Computed values

Crystal; Symmetry; System; observed; Functional; Calculated band gap Eg [eV]
KCaBi; No. 216; -; -; HSE06; 1.38
Cr₁₁WO₁₈; No. 143; -; -; r2SCAN+U; 1.70
ZrPCl; No. 59; -; -; HSE06; 0.70
Bi₄IrI₃; No. 12; -; -; HSE06; 0.52
LiBaBr₃; No. 62; -; -; HSEsol; 4.71
LiSrAs; No. 194; -; -; r²SCAN; 1.65
SnF₃; No. 74; -; -; PBE; 1.13
Ba₃FeS₅; No. 140; -; -; r2SCAN+rVV10; 0.00
AsI2F3; I-4; -; -; HSE06; 2.18
Cs₂PtSb₂; No. 63; -; -; HSEsol; 0.00
K₂NaCuF₆; No. 225; -; -; PBE; 1.17
RbCN; No. 160; -; -; r²SCAN; 5.43
Pb₂MoO₅; No. 12; no spin; Pb2MoO5 (C2/m): band gap 4.25 eV (single crystal, optical absorption edge); PBE; 3.01
Rb2AgGaBr6; Fm-3m; -; -; HSEsol; 1.00
Cs₄Si₅; No. 79; -; -; HSE06; 1.53
thorite (ThSiO₄); -; -; -; r²SCAN; 5.61
MnCrO₃; No. 73; -; -; r2SCAN+U; 0.90
Ag₂BaS₂; No. 164; -; -; HSE06; 2.00
BaPtH₄; No. 15; -; -; HSE06; 3.71
Ag₂Pd₃Se₄; No. 14; -; -; HSE06; 0.20
Tl₄TeO₅; No. 2; -; -; DD-r2SCANH with spin-orbit coupling; 2.62
chalcopyrite CuAlSe2; I-42d; -; band gap 2.7 eV (chalcopyrite, 298 K); HSE06 with spin-orbit coupling; 2.28
ordered PdBr₀.₄Cl₁.₆; No. 2; -; -; HSE06; 1.99
Cs₂MgCdH₆; No. 225; -; -; PBE0; 1.92